Simulation summary

When LaYNb2O8 (C2) is calculated with MACE-MPA-0+D3(BJ) (machine-learned potential), the K_0 is 130 GPa.

We ran SevenNet-0 (machine-learned potential) on K2AgF3 (P-3m1) and found that its atomic volume is 18.5 Å^3/atom.

We ran DFT (PBE) on Cd2OTe (P3m1) and found that its mass density is 6.059 g/cc, its mean nearest-neighbour distance is 2.383 angstrom, its length of lattice vector a is 4.065 angstrom, its cell parameter along the c axis is 7.057 angstrom and its avg. 1NN shell distance (Cd site) is 2.339 angstrom.

We ran WC on Ba3Mn2O8 (R-3m) (uniaxial [0001] strain of +1.5%) and found that its theoretical VBM–CBM gap is 0.97 eV.

We ran r2SCAN+rVV10 on Cr6RuIrN2 (P4/mmm) (remark: doubtful: it includes the strain energy of another functional's geometry) and found that its enthalpy of formation is -0.12 eV per atom.

We ran DFT (PBEsol) on sinoite (Si2N2O) (uniaxially strained by +2% along [001], zero transverse strain) and found that its theoretical VBM–CBM gap is 4.75 eV.

We ran PBE+U on VAl2F9 (Cmcm) and found that its length of lattice vector a is 7.108 angstrom, its unit-cell parameter b is 12.59 angstrom and its cell parameter along the c axis is 7.389 angstrom.

We ran HSE06 hybrid DFT on Ge2ZrSiO6 (Pmm2) (same cell size and shape as Ge2ZrTiO6) and found that its theoretical VBM–CBM gap is 2.70 eV.

We ran PBE+U on Eu6Os8Zn15 (Fm-3m) and found that its length of lattice vector a is 12.94 angstrom.

We ran DFT (PBE) on a sheet of Pt3TeSSe4 and found that its theoretical VBM–CBM gap is 1.08 eV.

We ran GLLB-SC on SbTaCl8 (Cmmm) and found that its directionally averaged hole effective mass (harmonic mean) is 0.821 m_0.

When LaSbTi2O6 (R3) is calculated with DFT (PBEsol) (remark: doubtful), the enthalpy of formation is -2.79 eV per atom.

We ran DFT (PBE) on m-Li2ZrO3 (biaxial ε_∥ = +1%, (001) plane) and found that its distance from lithium to the furthest atom in its first coordination sphere is 2.474 angstrom and its strain perpendicular to the (001) plane is -0.413 %.

We ran HSE06 hybrid DFT on a sheet of BSb (+3.6% in-plane biaxial strain) and found that its E_vac − E_VBM is 4.91 eV.

We ran PBE+U on Na2FeSnO4 (Pmn2_1) and found that its atomic volume is 15.5 Å^3/atom.

When HInO2 (Pmn2_1) is calculated with DFT (PBEsol), the distance from oxygen to the furthest atom in its first coordination sphere is 1.404 angstrom.

When HfPtSe4 (P2/m) is calculated with PET-OMat-S+D3(BJ) (machine-learned potential), the VRH shear modulus G is 19.18 GPa and the isotropic Young's modulus in the Voigt–Reuss–Hill (VRH) scheme is 49.13 GPa.

When SnSi3O8 (C2/m) (at 9 GPa) is calculated with DFT (PBE), the theoretical minimum direct band gap is 3.787 eV.

When ordered Hg0.75Zn0.25 (Fm-3m) is calculated with r2SCAN meta-GGA, the N(E) within ~0.2 eV of E_F is 0.263 states/eV per atom.

When ordered Ta0.75Nb0.25N (Cm) is calculated with DFT (PBEsol), the atomic volume is 10.5 Å^3/atom.

When Al5InGa2Sb2As6 (Pm) (uniaxially strained by +2% along [010], zero transverse strain) is calculated with MACE-MPA-0 (machine-learned potential), the E(ε) − E(0) is 3.216 meV atom⁻¹ and the longitudinal stress in uniaxial tension (+) or compression (−) is 1.973 GPa.

When CdZn4S3Se2 (R3m) is calculated with PET-MAD-S 1.6 (machine-learned potential) (remark: without LO-TO splitting), the highest-frequency Γ mode without LO–TO splitting is 335 cm⁻¹.

When FeBiCl (Pmn2_1) is calculated with DFT (PBE), the magnetization M is 0.89 Bohr magnetons per atom.

We ran DFT (PBE) on IrPt3Si4 (Pm) and found that its average nearest-neighbor distance at the 10-coordinate Pt site is 2.689 angstrom.

We ran DFT-LDA on NbPtS2Se2 (P-6m2) and found that its N(E) within ~0.2 eV of E_F is 0.665 states/eV per atom.

When Cr3Si-type Nb3Al is calculated with AM05, the atomic volume is 17.2 Å^3/atom.

When Ni5Pd3 (I4/mmm) is calculated with PET-OMat-S (machine-learned potential), the enthalpy of formation is 0.04 eV per atom.

When hcp Al (P6_3/mmc) (initial structure: hcp) is calculated with DFT (PBEsol), the atomic volume is 16.3 Å^3/atom. As measured, Al (Fm-3m) has a volume of 16.60 Å³/atom (diffraction).

We ran DFT (PBE) on ordered In1.5Al0.5O3 (Cm) and found that its electron effective mass m* is 0.22 m_0.

We ran DFT (PBE) on SnP3 (R-3m) (under 2 GPa pressure) and found that its atomic volume is 20.7 Å^3/atom. In experiments on SnP3 (R-3m) at ambient pressure, the volume is 20.65 Å³/atom (diffraction).

When ordered Mg0.4Zn0.6O (Cm) (+2.4% biaxial (001) strain at constant perpendicular cell length) is calculated with r2SCAN meta-GGA, the E(ε) − E(0) is 12.58 meV atom⁻¹ and the average in-plane stress (σ_xx + σ_yy)/2 (tensile > 0) is 6.904 GPa.

When Cd4Se3S (Pm-3m) (+1% biaxial strain in the (001) plane) is calculated with DFT-LDA, the E(ε) − E(0) is 1.986 meV atom⁻¹ and the average in-plane stress (σ_xx + σ_yy)/2 (tensile > 0) is 1.454 GPa.